Crystal  Space group  Method  Remark  Result  measured
D022 Al3Nb  -  HSE06+D3  -  lattice parameter along the a axis 3.771 angstrom; unit-cell edge length c 8.444 angstrom  a = 3.845, c = 8.601 Å (D0_22)
TiCoSn  F-43m  DFT (r2SCAN)  -  lattice parameter along the a axis 5.934 angstrom  a = 5.997 Å (C1_b half-Heusler, 298 K)
Ag8GeS6  Pna2_1, #33  LAK  -  lattice parameter along the a axis 15.609 angstrom; cell length b 7.750 angstrom; unit-cell edge length c 10.905 angstrom  a = 15.147, b = 7.47, c = 10.585 Å (298 K, powder XRD, on the paper's own axes)
Li2B4O7  I41cd  DFT (r2SCAN)  -  lattice parameter along the a axis 9.439 angstrom; unit-cell edge length c 10.489 angstrom  a = 9.47, c = 10.279 Å (diomignite, natural mineral)
Pb4V2O4(Se2O5)(SeO3)4  Fdd2  B3LYP  -  lattice parameter along the a axis 12.359 angstrom; cell length b 26.483 angstrom; unit-cell edge length c 13.729 angstrom  a = 12.215, b = 25.029 Å (single crystal, 296 K, single-crystal X-ray diffraction, on the paper's own axes)
B2 RuHf  Pm-3m, #221  r²SCAN0  -  lattice parameter along the a axis 3.225 angstrom  a = 3.225 Å (diffraction)
CdLi2GeS4  Pmn2_1, #31  DFT (r2SCAN)  -  lattice parameter along the a axis 7.775 angstrom; cell length b 6.856 angstrom; unit-cell edge length c 6.403 angstrom  a = 7.737, b = 6.85, c = 6.369 Å (296 K, diffraction, on the paper's own axes)
EuSe2  I4/mcm, #140  PBE+D3  -  lattice parameter along the a axis 6.288 angstrom; unit-cell edge length c 7.531 angstrom  a = 6.396, c = 7.859 Å (tetragonal, single crystal, 273 K, single-crystal X-ray diffraction)
wurtzite ZnS  -  hybrid DFT (HSE06)  -  lattice parameter along the a axis 3.835 angstrom; unit-cell edge length c 6.276 angstrom  a = 3.823, c = 6.256 Å (2H wurtzite, pure end member of linear composition fit)
Pb4B2O10S  P2_1/c, #14  revPBE  -  lattice parameter along the a axis 7.274 angstrom; cell length b 16.357 angstrom; unit-cell edge length c 9.978 angstrom; angle between the a and c axes 109.22 deg  -
C15 Ir2Y  Fd-3m, #227  DFT (r2SCAN)  -  lattice parameter along the a axis 7.544 angstrom  a = 7.518 Å (C15)
In2Ag2GeSe6  Cc, #9  BLYP  -  lattice parameter along the a axis 13.411 angstrom; cell length b 7.892 angstrom; unit-cell edge length c 13.403 angstrom; angle between the a and c axes 108.97 deg  a = 12.692, b = 7.492, c = 12.644 Å (on the paper's own axes)
CsBi4Te6  C2/m  DFT (PBE)  -  lattice parameter along the a axis 52.756 angstrom; cell length b 4.462 angstrom; unit-cell edge length c 14.726 angstrom; angle between the a and c axes 100.65 deg  a = 51.92, b = 4.402, c = 14.512 Å (single crystal, 293 K, single-crystal X-ray diffraction, on the paper's own axes)
ZnEu2BaO5  Pnma, #62  r²SCAN+rVV10  -  lattice parameter along the a axis 12.478 angstrom; cell length b 5.759 angstrom; unit-cell edge length c 7.160 angstrom  a = 7.179, b = 12.536, c = 5.791 Å (orthorhombic green phase (BaY2CuO5 type), (Pbnm setting, x-ray powder Rietveld refinement, on the paper's own axes)
alpha-Mg3Sb2  -  vdW-DF3-opt2  -  lattice parameter along the a axis 4.563 angstrom; unit-cell edge length c 7.243 angstrom  a = 4.564, c = 7.231 Å (polycrystal, powder X-ray diffraction)
V4Ba2Te3O18  C2/c, #15  B3LYP  it relaxed far from the starting structure  lattice parameter along the a axis 20.670 angstrom; cell length b 5.953 angstrom; unit-cell edge length c 14.966 angstrom; angle between the a and c axes 99.44 deg  -